When Y3InN (Pm-3m) is calculated with r²SCAN+rVV10, the volume per atom is 22 Å^3/atom.

We ran DFT-PBEsol on IrGa2 (P-62m) and found that its volume per atom is 15 Å^3/atom. In experiments on IrGa2 (Cmcm), the volume is 15.32 Å³/atom (diffraction).

When WSiC2 (P63mc) is calculated with DFT-PBEsol, the volume per atom is 12 Å^3/atom.

We ran MACE-MPA-0 (machine-learned potential) on Au2Cu2SnSb (I4mm) (biaxial ε_∥ = -1%, (001) plane) and found that its volume per atom is 19 Å^3/atom.

When Bi2AsSe2 (C2/m) is calculated with DFT (LDA), the volume per atom is 26 Å^3/atom.

When strontium tungsten oxide (SrWO4) (P2/c) is calculated with AM05, the volume per atom is 14 Å^3/atom.

We ran DFT (LDA) on Bi2Se2IBr (Pm) and found that its volume per atom is 32 Å^3/atom.

When Ba2AgCuTe2F2 (P-4m2) (under 4 GPa pressure) is calculated with DFT-PBEsol, the volume per atom is 21 Å^3/atom.

When silver metagermanate (Ag2GeO3) (P212121) is calculated with r²SCAN+D3(BJ), the volume per atom is 14 Å^3/atom.

When Ti2NbIr9 (P-3m1) is calculated with DFT (r2SCAN), the volume per atom is 15 Å^3/atom.

When W2Mo4CoRu3 (Amm2) is calculated with SevenNet-l3i5 (machine-learned potential), the volume per atom is 15 Å^3/atom.

We ran DFT-PBEsol on spinel MgGa2O4 (Fd-3m) and found that its volume per atom is 10 Å^3/atom.

We ran HISS on EuOF (R-3m) and found that its volume per atom is 14 Å^3/atom.

We ran PET-MAD-S 1.6 (machine-learned potential) on CsTlHfF6 (P312) and found that its volume per atom is 23 Å^3/atom.

When InGa3P3Sb (P3m1) (-1.6% biaxial strain in the (11-20) plane) is calculated with DFT (r2SCAN), the volume per atom is 23 Å^3/atom.

When CsCl-type rhodium aluminide is calculated with PET-OMat-S (machine-learned potential), the volume per atom is 14 Å^3/atom.